DFT results

formula, space group, measured, theory, result
Cs2NaPrI6, Fm-3m, -, r2SCAN+rVV10, E_form -1.68 eV per atom
Fe4SiP3, Pm, -, r2SCAN meta-GGA, E_form -0.38 eV per atom
CaZr(BO3)2, R-3c, -, HSE06 hybrid DFT, theoretical Eg 6.31 eV
Sr(OH)2·H2O, Pc, -, r2SCAN+rVV10, theoretical minimum vertical gap between the valence and conduction bands 5.36 eV
Ag3BiS3, P2/c, -, r2SCAN+rVV10, ρ_calc 6.42 g cm⁻³; ΔE vs. competing phases 51 meV per atom; cohesive energy (E_coh) 3.22 eV per atom
Fe3OsN4, I-42m, -, r2SCAN meta-GGA, ρ_calc 7.50 g cm⁻³; cohesive energy (E_coh) 5.07 eV per atom; density of states at the Fermi energy 0.296 per eV per atom
Pd3Pt4Cu4, R-3m, -, r2SCAN meta-GGA, average volume per atom 14.0 Å3/atom
Ba2CuO2Br, R-3m, volume 25.94 Å³/atom (diffraction), r2SCAN meta-GGA, average volume per atom 26.1 Å3/atom